DFT results

Within DFT (PBE), In5AlSb6 in Cm (+1.5% [010] uniaxial strain, lateral dimensions fixed) is found to have an average distance from each atom to its closest neighbor of 2.825 Å, a smallest first-neighbour distance of antimony of 2.726 Å and a longest Sb bond length in the first coordination shell of 2.916 Å.
CsKAgScCl6 in F-43m was studied in optB88-vdW, where its directional harmonic mean hole mass ⟨1/m_h*⟩⁻¹ equals 0.866 m_0.
B2 RuTi was studied in revPBE, where its bulk modulus B equals 208 GPa.
Y2Ge2Te5 in P-3m1 (P-3m1 order with 43% unlike pairs) was studied in PET-MAD-S 1.6 (machine-learned potential) (remark: doubtful: it includes the strain energy of another functional's geometry), where its relative energy vs. the P-3m1 ordering with 29% heteroatomic pairs equals 8.236 meV/atom.
Within GFN1-xTB (tight binding), spinel MgGa2O4 (+1% isotropic strain within the (001) plane) is found to have a strain energy per atom of 0.574 meV/atom and a direction-averaged in-plane stress σ_ip (positive for tension) of 0.849 GPa.
Within DFT-LDA, SnPb2Se2Te in P3m1 is found to have an atomic volume of 28.2 Å³ per atom.
Within CHGNet 0.3.0 (machine-learned potential), NbN in I41md is found to have a C44 of 61.68 GPa, a ν (Hill average) of 0.416, a polycrystalline longitudinal elastic wave velocity v_l of 8.258 km/s, a polycrystalline transverse sound velocity of 3.130 km/s and a Debye temperature (elastic) of 474.3 K. In the lab, NbN (hexagonal epsilon-NbN, P63/mmc) shows a Poisson's ratio of 0.272 (ceramic, 300 K, ultrasonic interferometry), a longitudinal speed of sound of 8.77 km/s (ceramic, 300 K, ultrasonic interferometry), a transverse speed of sound of 4.91 km/s (ceramic, 300 K, ultrasonic interferometry) and a Debye temperature of 738 K (ceramic, 300 K, from elastic constants, ultrasonic interferometry).
InAl2N3 in Cc was studied in PBE0@PBE, where its calculated energy band gap equals 3.88 eV.